Computed values

| compound | space group | system | theory | remark | computed minimum direct band gap [eV] | observed |
|---|---|---|---|---|---|---|
| AgNaCdSiS4 | I-4, No. 82 | on the lattice of AgCuCdSiS4 | hybrid DFT (HSE06) | - | 3.004 | - |
| barium aluminum niobate | Fm-3m, No. 225 | on the lattice of Ba2AlBiO6 | QSGW | - | 5.580 | - |
| KBiO2 | C2/c | +3% biaxial strain in the (010) plane | GLLB-SC | - | 3.529 | - |
| BN | F-43m | - | rev-vdW-DF2 | - | 8.814 | BN (hexagonal (h-BN), P63/mmc): smallest direct gap = 6.45 eV (film, doped, 300 K, photocurrent excitation spectroscopy) |
| KLi3TiS4 | P-43m | - | DD-r2SCANH | - | 5.497 | - |
| Ga2PbBr6 | R3, No. 146 | -4.5% biaxial strain in the (0001) plane | rVV10 | - | 2.366 | - |
| CdHgZnTe3 | Cm | - | hybrid DFT (HSE06) | - | 1.088 | - |
| tetragonal scheelite BiVO4 | I41/a | - | evGW@r2SCAN | - | 4.160 | - |
| InScN2 | I-42d | - | GW (G0W0 from r2SCAN) | - | 3.143 | - |
| NaLiAg2HfS4 | P-42m, No. 111 | +2% biaxial strain in the (001) plane | evGW0@r2SCAN | - | 3.956 | - |
| CuAu-ordered copper gallium disulfide | P-4m2, No. 115 | - | DFT (r2SCAN) | doubtful: two programs disagree under PBEsol | 0.895 | CuGaS2 (chalcopyrite, I-42d): band gap = 2.44 eV |
| MgB2GeO6 | R-3 | - | GW (G0W0 from r2SCAN) | - | 7.785 | - |
| In2Al2PAs3 | P3m1, No. 156 | +1.2% biaxial strain in the (10-10) plane | DFT (PBEsol) | - | 0.534 | - |
| K2NiF4-type Rb2MgF4 | I4/mmm, No. 139 | +3% uniaxial strain along [100], other dimensions held | DFT (r2SCAN) | - | 7.285 | - |
| aluminium arsenide | - | +1% biaxial strain in the (111) plane, other dimensions held | DFT (LDA) | - | 1.575 | unstrained AlAs (zincblende, F-43m): smallest direct gap = 3.03 eV (300 K, excitonic gap, photoluminescence) |
| AcGaF6 | R-3m | at 16 GPa | r2SCAN50 | - | 13.64 | - |
| rutile germanium oxide | - | +4.5% shear strain between [001] and [100] | GLLB-SC | - | 3.556 | unstrained GeO2 (rutile, P42/mnm): band gap = 4.6 eV |
| Ge4SSe2Te | Cmmm, No. 65 | - | HISS | - | 0.247 | - |
| dolomite-type BaB2SnO6 | - | - | hybrid DFT (HSE06) | - | 6.015 | - |
| antiperovskite Na3TeH | - | - | hybrid DFT (HSE06) | - | 3.764 | - |
| Sr2Bi2O7 | Imma, No. 74 | -1.6% uniaxial strain along [001] | rVV10 | - | 0.783 | - |
| K4OI2 | I4/mmm, No. 139 | - | hybrid DFT (HSE06) | - | 2.536 | - |
| CsClF6 | R-3m, No. 166 | -1% uniaxial strain along [11-20] | DFT (r2SCAN) | - | 3.616 | - |
| CsCuC2 | P4_2/mmc, No. 131 | - | hybrid DFT (HSE06) | - | 2.856 | - |
| Na3InI2Cl4 | P-1, No. 2 | - | DD-r2SCANH | - | 4.704 | - |
| GaGe2Sb | I-42d, No. 122 | at 4.5 GPa | mTASK | - | 0.783 | - |
| ZrSe2Br2 | C2/m, No. 12 | -2.4% biaxial strain in the (001) plane | DFT (LDA) | - | 1.147 | - |
| InGa2Al3Sb6 | P3m1, No. 156 | +1% biaxial strain in the (11-20) plane | r2SCAN50 | - | 2.694 | - |
| AlSiSe | R-3m, No. 166 | - | hybrid DFT (HSE06) | - | 2.345 | - |
| GaAlAs2 | Pmm2 | on the lattice of GaAlP2 | DD-r2SCANH | - | 2.011 | - |
| TlCu2InCl6 | R-3, No. 148 | at 2 GPa | SCAN0 | - | 4.193 | - |
| MgNbOsGa | F-43m, No. 216 | - | WC | - | 0.875 | - |